First-principles data

When ordered Ta₀.₅Nb₀.₅Pd₃ (P2₁/m) ((2,2) superlattice) is calculated with MACE-MPA-0 (machine-learned potential), the VRH shear modulus G is 74.70 GPa, the Young's modulus E in the Hill approximation is 198.2 GPa, the ν_VRH is 0.327, the longitudinal sound velocity vl (polycrystalline) is 4.895 km/s, the isotropic aggregate VS is 2.483 km/s and the Debye characteristic temperature from elastic data is 331.4 K.

When Cu₂NiCoNbTi (P3m1) ((1,1) superlattice) is calculated with MACE-MPA-0 (machine-learned potential), the VRH shear modulus G is 41.40 GPa, the Young's modulus E in the Hill approximation is 114.5 GPa, the maximum phonon frequency at Γ (simulation cell) is 275.8 cm^-1, the ν_VRH is 0.383, the longitudinal sound velocity vl (polycrystalline) is 5.210 km/s and the isotropic aggregate VS is 2.268 km/s.

We ran PET-OMat-S (machine-learned potential) on Ni₄LuYSb₂ (P3̄m1) ((2,2) superlattice) and found that its VRH shear modulus G is 49.35 GPa, its Young's modulus E in the Hill approximation is 129.3 GPa, its ν_VRH is 0.310, its longitudinal sound velocity vl (polycrystalline) is 4.487 km/s, its isotropic aggregate VS is 2.354 km/s and its Debye characteristic temperature from elastic data is 303.1 K.

We ran rigid-ion Morse (force field) on CuLiBaO₂ (Imma) ((1,1) superlattice) (remark: doubtful: it relaxed to a cell whose proportions differ from the given one's by over 8%) and found that its VRH shear modulus G is 19.86 GPa, its Young's modulus E in the Hill approximation is 52.72 GPa, its maximum phonon frequency at Γ (simulation cell) is 977.2 cm^-1, its ν_VRH is 0.327, its longitudinal sound velocity vl (polycrystalline) is 3.958 km/s and its isotropic aggregate VS is 2.007 km/s.

When Pd₅Fe (Cmmm) is calculated with EAM (force field), the VRH shear modulus G is 55.19 GPa, the Young's modulus E in the Hill approximation is 151.5 GPa, the maximum phonon frequency at Γ (simulation cell) is 224.1 cm^-1, the ν_VRH is 0.372, the longitudinal sound velocity vl (polycrystalline) is 4.874 km/s and the isotropic aggregate VS is 2.198 km/s.

We ran PET-OMat-S (machine-learned potential) on AgCdZn₄NiFe (Pmm2) ((2,2) superlattice) and found that its VRH shear modulus G is 34.26 GPa, its Young's modulus E in the Hill approximation is 92.00 GPa, its ν_VRH is 0.343, its longitudinal sound velocity vl (polycrystalline) is 4.122 km/s, its isotropic aggregate VS is 2.016 km/s and its Debye characteristic temperature from elastic data is 275.3 K.

When ordered Hf₃Sn₀.₅Ge₀.₅N (Amm2) ((1,1) superlattice) is calculated with PET-OMat-S (machine-learned potential), the VRH shear modulus G is 70.29 GPa, the Young's modulus E in the Hill approximation is 182.6 GPa, the maximum phonon frequency at Γ (simulation cell) is 498.5 cm^-1, the ν_VRH is 0.299, the longitudinal sound velocity vl (polycrystalline) is 4.412 km/s and the isotropic aggregate VS is 2.363 km/s.

We ran DFT (LDA) on rock-salt PbSe (Fm-3m) and found that its VRH shear modulus G is 32.15 GPa, its Young's modulus E in the Hill approximation is 81.54 GPa, its elastic stiffness constant C11 is 152.2 GPa, its elastic stiffness constant C12 is 11.82 GPa, its elastic stiffness constant C44 is 17.90 GPa and its ν_VRH is 0.268. When PbSe (Fm-3m) is measured, the shear modulus is 25.3 GPa (300 K, from measured sound speeds, ultrasonic pulse-echo), the Young's modulus is 64.8 GPa, the C11 is 124 GPa (300 K), the C12 is 19 GPa (300 K), the C44 is 15.9 GPa (rock salt, 298 K) and the Poisson's ratio is 0.291 (isotropic average of measured elastic constants).

We ran MACE-MPA-0 (machine-learned potential) on SnPb₂MgSe₂S₂ (P2₁/m) ((2,2) superlattice) and found that its VRH shear modulus G is 20.45 GPa, its Young's modulus E in the Hill approximation is 52.92 GPa, its ν_VRH is 0.294, its longitudinal sound velocity vl (polycrystalline) is 3.351 km/s, its isotropic aggregate VS is 1.809 km/s and its Debye characteristic temperature from elastic data is 203.2 K.

We ran DFT (PBEsol) on ordered FrZn₀.₅Cd₀.₅As (P6̄m2) ((1,1) superlattice) and found that its VRH shear modulus G is 16.45 GPa, its Young's modulus E in the Hill approximation is 41.67 GPa, its elastic stiffness constant C11 is 70.05 GPa, its elastic stiffness constant C12 is 31.67 GPa, its elastic stiffness constant C13 is 8.89 GPa and its elastic stiffness constant C33 is 43.80 GPa.

We ran PET-OMat-S (machine-learned potential) on TaNbN2 (Pbcm) (2 + 2 superlattice) and found that its VRH shear modulus G is 177.2 GPa, its Young's modulus E in the Hill approximation is 452.1 GPa, its ν_VRH is 0.276, its longitudinal sound velocity vl (polycrystalline) is 7.038 km/s, its isotropic aggregate VS is 3.915 km/s and its Debye characteristic temperature from elastic data is 586.5 K.

When Nb10CuAg (Cmmm) (1 + 1 superlattice) is calculated with PET-MAD-S 1.6 (machine-learned potential), the VRH shear modulus G is 42.23 GPa, the Young's modulus E in the Hill approximation is 115.5 GPa, the ν_VRH is 0.368, the longitudinal sound velocity vl (polycrystalline) is 4.817 km/s, the isotropic aggregate VS is 2.201 km/s and the Debye characteristic temperature from elastic data is 284.6 K.